Calculated properties

gamma-silicon nitride (Fd-3m, no. 227), B substituting for Si (B(Si)) (6-fold site), substituted fraction x = 1/12; DFT (PBE); unit-cell parameter a: 7.793 Å; average nearest-neighbor distance at the 6-coordinate dopant site: 1.973 Å; ΔV_atom/V_atom: 0.178 %
V6AlSb (Pm-3), neutral V-on-Sb antisite, 32-atom cell; vdW-DF; electronic density of states near the Fermi level (within about 0.4 eV): 1.273 states/eV per atom
Zn3SSe2 (P3m1), (11-20) surface, 8.0 Å film; DFT (PBE); valence band maximum below the vacuum level: 5.83 eV
BiI3-type vanadium(III) bromide, 2D form, 2 layers thick; rev-vdW-DF2; magnetic moment: 0.50 μB/atom
(110)-oriented mercury telluride surface (F-43m, no. 216), d_slab = 4.6 Å; hybrid DFT (HSE06); computed VBM–CBM gap: 1.99 eV; vs lab value: bulk HgTe (F-43m): band gap = 0.0 eV (300 K)
(0001)-oriented corundum-type indium oxide surface, d_slab = 9.8 Å; rev-vdW-DF2; valence band maximum below the vacuum level: 6.66 eV; vs lab value: In2O3 (Ia-3): ionisation energy = 8.15 eV
TiIrO4 (Cmmm, no. 65), neutral Ir vacancy (V(Ir)), 24 atoms per supercell; DFT (PBE); average outward movement of the atoms coordinating the defect site: 0.180 Å; maximum displacement of a host atom from its unrelaxed position: 0.266 Å
ScIn2AlGa2N6 (Cm, no. 8); DFT (PBE); polycrystalline P-wave velocity: 6.614 km/s; polycrystalline transverse sound velocity: 3.502 km/s; Debye temperature from elastic constants: 490.8 K
(010)-oriented Ga3AlN3P surface (Cm, no. 8), d_slab = 5.0 Å; r2SCAN+rVV10; valence band maximum below the vacuum level: 5.55 eV
TaNbAsP (Imm2), neutral Ta-on-Nb antisite, 36-atom cell, from the pure elements; rev-vdW-DF2 (remark: doubtful: it includes the strain energy of another functional's geometry); formation energy E_f: 0.20 eV
SnSi2S2O4 (P1); DFT (PBEsol); mean atomic volume: 17.9 A^3/atom
HfMoN2 (P-6m2); PET-OMat-S (machine-learned potential); mean atomic volume: 10.7 A^3/atom
HfZrS3Se (P3m1), neutral S vacancy (site 2 of 3), 24-atom cell; DFT (PBE); maximum site-projected spin moment: 0.000 μB
CdCl2-type cobalt chloride, 2D form, 4 layers thick; rev-vdW-DF2; cleavage energy E_cl: 0.24 J m⁻²
cadmium antimonide (Pbca, no. 61); PET-OMat-S (machine-learned potential); mean atomic volume: 30.2 A^3/atom; vs lab value: volume = 28.46 Å³/atom (diffraction)
rock-salt tantalum carbide; DFT (PBE); electronic density of states near the Fermi level (within about 0.4 eV): 0.306 states/eV per atom
HfMoSi2C4 (P3m1), Fe substituting for Mo, 1 in 4; DFT (r2SCAN) (remark: doubtful: the average over energy may be far from the value at the Fermi level itself, and can even change the other way); electronic density of states near the Fermi level (within about 0.4 eV): 0.217 states/eV per atom
ZrSn3S8 (C2/m, no. 12); HSEsol; computed maximum gap around the Fermi energy: 0.816 eV; computed HOMO-LUMO gap: 0.816 eV
HfSSe (P3m1, no. 156), Br substituting for S (Br(S)), substituted fraction x = 1/9; PBE+D3(BJ); unit-cell parameter a: 3.652 Å; unit-cell edge length c: 6.001 Å; average nearest-neighbor distance at the 3-coordinate dopant site: 2.784 Å; ΔV_atom/V_atom: 0.978 %
(10-10)-oriented wurtzite magnesium telluride surface, d_slab = 4.0 Å; SCAN; valence band maximum below the vacuum level: 6.07 eV
ScInAl2O6 (R3, no. 146), Ge substituting for Al (Ge(Al)) (site 1 of 2), substituted fraction x = 1/8; MACE-MPA-0 (machine-learned potential); energy of substitution: 4.15 eV
boron nitride (P-6m2, no. 187); DFT (LDA); mean atomic volume: 8.7 A^3/atom; vs lab value: BN (F-43m): volume = 5.91 Å³/atom (diffraction)
CaGa2P2 (P63/mmc), (11-20) surface, 7.7 Å film; PBE+D3 (remark: doubtful: the gap is so narrow that the bands may be crossed or inverted); computed E_g^dir: 0.524 eV
WSiC2 (R3m, no. 160); DFT (PBE); E_form: 0.28 eV/atom
Al4P3As (Cm), (010) surface, 9.8 Å film; HSE06@PBE; valence band maximum below the vacuum level: 6.03 eV
FePd (R-3m), (10-10) surface, 4.7 Å film; DFT (PBE); magnetic moment: 1.67 μB/atom
(110)-oriented B3 aluminum arsenide surface, d_slab = 8.0 Å; DFT (r2SCAN); nearest-neighbor distance averaged over all atoms: 2.429 Å; slab thickness d between the centres of the outermost atoms: 6.477 Å; minimum distance between any two atoms: 2.419 Å
(010)-oriented ordered Ga0.75Al0.25As0.5P0.5 surface (Cm, no. 8), d_slab = 7.9 Å; r2SCAN+D3(BJ)-ATM; conduction band minimum below the vacuum level: 4.07 eV
(110)-oriented zinc-blende mercury selenide surface, d_slab = 8.7 Å; SCAN; computed VBM–CBM gap: 0.71 eV; vs lab value: bulk HgSe (F-43m): band gap = 0.0 eV (zero-gap material)
(11-20)-oriented manganese bismuth surface (P6_3/mmc, no. 194), d_slab = 8.3 Å; DFT (PBEsol); electronic density of states near the Fermi level (within about 0.2 eV): 0.566 states/eV per atom; DOS spin polarization near E_F: -0.75 %; maximum site-projected spin moment: 3.701 μB
BaAl2TiO6 (R-3); MACE-MPA-0 (machine-learned potential); single-crystal elastic constant C44: 17.28 GPa; highest Γ-point phonon frequency of the simulation cell: 630.1 cm^-1; polycrystalline Poisson's ratio ν (Hill average): 0.317; polycrystalline P-wave velocity: 6.370 km/s; polycrystalline transverse sound velocity: 3.295 km/s; Debye temperature from elastic constants: 456.0 K
HfGeO4 (I-4m2), (100) surface, 7.7 Å film; DFT (PBE); conduction band minimum below the vacuum level: 4.05 eV